DFT results

crystal & symmetry & case & theory & remark & computed lowest direct bandgap [eV] & measured \\
\hline
CsRbPb$_2$Sn$_2$O$_7$ & P3, No. 143 & ε_[1$\bar{1}$00] = +2%, uniaxial & PBEsol & doubtful: the cells may differ in a second way, such as a distortion that only some of them made, so their differences needn't come from the stated change & 2.723 & - \\
zinc-blende boron arsenide & - & +3.38% [001]/[110] shear strain & GW (G₀W₀@PBE) & - & 3.648 & unstrained BAs (F-43m): smallest direct gap = 4.12 eV (298 K, ellipsometry) \\
M'-type lutetium tantalate & - & +1.5% uniaxial deformation along [010], cell otherwise fixed & r2SCAN & - & 4.907 & - \\
aluminium oxychloride & Pmmn, No. 59 & +2% uniaxial deformation along [100], cell otherwise fixed & r2SCAN+rVV10 & - & 6.768 & - \\
lithium persulfide & P6$_3$/mmc, No. 194 & - & PBE0 & - & 2.919 & - \\
MgCd$_2$SnO$_4$ & Amm2, No. 38 & +2% uniaxial deformation along [010], cell otherwise fixed & HSE06@PBE & - & 1.300 & - \\
Pb$_2$SnTiO$_6$ & P4mm, No. 99 & under biaxial strain of -4.5% in the (001) plane, other dimensions fixed & PBE & - & 2.213 & - \\
T2-MgAl$_2$C$_2$ & - & (11$\bar{2}$0) in-plane biaxial strain of -0.8% & HSE06 & - & 3.841 & - \\
GaAl4As5 & Cm & - & r2SCAN & - & 2.207 & - \\
perovskite KZnF3 & Pm-3m & -2.25% uniaxial strain along [001], other dimensions held & HSE06@PBE & - & 8.078 & - \\
MgZn$_5$O$_6$ & Cm, No. 8 & ε_[100] = -3%, uniaxial & HSE06@PBE & - & 2.936 & - \\
K$_2$Sn$_2$Se$_5$ & C2/c, No. 15 & (010) in-plane biaxial strain of +2% & PBE0@PBE & - & 2.423 & - \\
GeSi5N8 & Pm & +2% uniaxial strain along [100] & HSE06@PBE & - & 5.538 & - \\
alpha-PbO2-type magnesium hydride & - & initially orthorhombic Pca2_1 & GW (G₀W₀@PBE) & - & 5.754 & - \\
Sn$_2$BiTaO$_6$ & I4/m, No. 87 & - & LAK & - & 2.204 & - \\
Pb2AlNbO6 & Pmm2 & - & HSE06 & - & 2.287 & - \\
thallous oxide & - & sheet, strained +3% along both in-plane axes & r2SCAN & - & 1.404 & - \\
KTO & Pm$\bar{3}$m, No. 221 & - & GW (G₀W₀@PBE) & - & 4.120 & smallest direct gap = 4.35 eV (single crystal, spectroscopic ellipsometry) \\
LaBiAl2O6 & I-42m & at 1.5 GPa & HSEsol & - & 3.765 & - \\
CaIn$_2$Se$_4$ & I$\bar{4}$2m, No. 121 & - & HSE06@PBE & - & 1.886 & - \\
ordered Mg$_{0.5}$Zn$_{0.5}$F$_2$ & Cmmm, No. 65 & - & HSE06@PBE & - & 7.380 & - \\
ordered MgScAl$_{0.5}$Ga$_{0.5}$O$_4$ & Pm, No. 6 & - & HSE06 & - & 5.455 & - \\
ordered Sn$_{0.5}$Si$_{0.5}$O$_2$ & Cmmm, No. 65 & (010) in-plane biaxial strain of +1.2% & HSEsol & - & 3.638 & - \\
tetragonal zirconium dioxide & - & ε_[001] = -2.4%, uniaxial & GW (G₀W₀@PBE) & - & 5.317 & ZrO2 (tetragonal, P42/nmc): smallest direct gap = 5.87 eV (film, nanostructure, 5 nm layers in Al2O3 nanolaminate, Al2O3 absorption subtracted, optical transmission and reflection) \\
CsInOS & Pmm2, No. 25 & at 3 GPa & HSE06@PBE & - & 1.610 & - \\
zinc-blende AlAs & F-43m & -0.75% uniaxial strain along [111] & PBE & - & 1.738 & unstrained AlAs (zincblende, F-43m): smallest direct gap = 3.14 eV (300 K, transmission) \\
ordered Sn$_{0.5}$Ge$_{1.5}$SiN$_4$ & Imm2, No. 44 & - & HSE06@PBE & - & 3.524 & - \\
Heusler TiFe$_2$Sn & Fm$\bar{3}$m, No. 225 & (001) in-plane biaxial strain of -0.8% & rSCAN & - & 0.358 & - \\
molybdenum ditelluride & - & sheet, in-plane uniaxial ε = +0.8%, ⊥ shortest lattice translation & PBEsol & - & 1.178 & - \\
NaNbS$_2$ & P6$_3$/mmc, No. 194 & under biaxial strain of +3% in the (11$\bar{2}$0) plane, other dimensions fixed & PBEsol & - & 1.183 & - \\
ordered Ga$_{1.5}$Al$_{0.5}$O$_3$ & Cm, No. 8 & (001) in-plane biaxial strain of -1.6% & HSE06@PBE & - & 4.889 & Ga1.5Al0.5O3 (alloy, monoclinic beta, C2/m): band gap = 5.15 eV (film, XPS energy loss onset) \\
ordered CuIn$_{0.5}$Ga$_{0.5}$O$_2$ & P$\bar{3}$m1, No. 164 & ε_[1$\bar{1}$00] = -1.2%, uniaxial & HSE06 & - & 3.015 & - \\